First-principles data

Calculations on Lu₂S₂Te (P3̄m1) (on the lattice of La2S2Te) with DFT (r2SCAN) yield a nearest-neighbor distance averaged over all atoms of 2.904 Å and a mean distance d_avg of the 4 nearest atoms from the Lu site of 2.794 Å. With hybrid DFT (HSE06), we obtain for intermetallic HfTi₂Ga (P4/mmm) a calculated bandgap of 0.00 eV. With HISS, we obtain for Li4SnSiS6 (Cm) a calculated lowest direct band-gap energy E_dir of 4.281 eV. With PBEsol+D3(BJ), we obtain for Ba2Au3Pb (Pmm2) a ΔE_f of -0.59 eV per atom. Calculations on ordered CsRb₀.₅K₀.₅S (P4̄m2) with DFT (PBEsol) yield a V/N of 39.6 A^3/atom. With HISS, we obtain for Mg3ZnTe4 (P-43m) (+1.5% biaxial strain in the (111) plane) a calculated bandgap of 2.94 eV. Calculations on Mo2GaC (R3m) with DFT (r2SCAN) yield a resistivity ρ at 300 K of 18.3 micro-ohm cm. Calculations on KCN (Pmmn) with revPBE0 yield a calculated lowest direct band-gap energy E_dir of 8.091 eV. Calculations on zinc-blende CdS (F-43m) (-1% biaxial strain in the (110) plane) with DD-PBE0 yield a calculated bandgap of 2.10 eV. As measured, unstrained CdS (cubic, F-43m) has a band gap of 2.5 eV (direct). With vdW-DF2, we obtain for scandium bismuth aluminum oxide (ScBiAl₂O₆) (R3) a calculated bandgap of 2.84 eV. With r2SCAN+D3(BJ), we obtain for Sn3SeS5 (R3) (-2.25% uniaxial strain along [11-20], other dimensions held) a softest optical mode frequency at q = 0 (negative if unstable) of 73.05 cm⁻¹. Calculations on hafnium titanium carbide (HfTi₅C₃) (P31m) with SG4 yield a ΔE_f of -0.65 eV per atom. With DFT (r2SCAN), we obtain for NaLiSO₄ (I4̄) (on the lattice of NaLiSeO4) a softest optical mode frequency at q = 0 (negative if unstable) of 113.3 cm⁻¹. With DFT (PBEsol), we obtain for MgZnO2 (Pmn21) a calculated bandgap of 1.73 eV. When MgZnO2 (alloy, P63mc) is measured, the band gap is 4.5 eV (film). With DFT (PBEsol), we obtain for AlAsO₄ (F4̄3m) a K_0 of 108 GPa. Experiment gives AlAsO4 (low-quartz type, P3121) a bulk modulus of 36 GPa (single crystal, single-crystal X-ray diffraction in diamond-anvil cell). Calculations on intermetallic Nb₃Co₂Al₃ (P6̄2m) with DFT (PBEsol) yield a softest optical mode frequency at q = 0 (negative if unstable) of 129.4 cm⁻¹. With DFT (r2SCAN), we obtain for strontium palladium antimonide (SrPdSb) (P6̄m2) (+1% uniaxial strain along [1-100]) (remark: without LO-TO splitting) a maximum zone-center phonon frequency (no LO-TO splitting) of 189 cm⁻¹. Calculations on intermetallic VRuAuZn (F4̄3m) with HSEsol yield a magnetic moment per atom of 0.50 μ_B/atom. With HSE12s+SOC, we obtain for TeO₃ (Pnma) a V/N of 11.5 A^3/atom. When TeO3 (R-3c) is measured, the volume is 11.27 Å³/atom (diffraction). Calculations on intermetallic HfPd₅Al (P4/mmm) with DFT (PBEsol) yield a resistivity ρ at 300 K of 6.3 micro-ohm cm. With PET-OMAD-S (machine-learned potential), we obtain for intermetallic Ti₂TaMo₃ (Cmmm) (-1% uniaxial strain along [100]) a V/N of 15.6 A^3/atom. Calculations on V4Rh4Ga2BiSb (I-4) with hybrid DFT (HSE06) yield a V/N of 17.2 A^3/atom. Calculations on HfSn2S6 (R-3) (at 2 GPa) with DD-r2SCANH yield a calculated bandgap of 1.49 eV. With PET-OMAD-S (machine-learned potential), we obtain for MgZnGe (F-43m) a G_VRH of 21.91 GPa, a VRH Young's modulus of 58.19 GPa, an elastic constant C11 of 76.28 GPa, an elastic constant C12 of 46.42 GPa, an elastic constant C44 of 28.34 GPa and a Poisson's ratio from the Hill-averaged bulk and shear moduli of 0.328.